Crystal & Space group & Case & Functional & Result & measured \\
\hline
magnesia & - & [001] axis strained uniaxially by +1% & DFT (PBEsol) & calculated smallest direct gap 4.566 eV & unstrained MgO (Fm-3m): band gap = 7.8 eV \\
orthorhombic gadolinium scandate & - & - & DFT (r2SCAN) & net magnetic moment μ 1.4 Bohr magnetons per atom & - \\
cubic Zn$_{4}$N & Pm$\bar{3}$m, no. 221 & - & DFT (PBEsol) & calculated band gap E$_{g}$ 0.0 eV & - \\
tetragonal Ag$_{2}$ZnSiTe$_{4}$ & I$\bar{4}$2m, no. 121 & - & PET-OMat-S (machine-learned potential) & Voigt–Reuss–Hill shear modulus 15.71 GPa; Young's modulus (Voigt–Reuss–Hill average) 41.63 GPa; stiffness matrix element C11 52.55 GPa; stiffness matrix element C12 31.84 GPa; stiffness matrix element C13 33.70 GPa; stiffness matrix element C33 54.45 GPa & - \\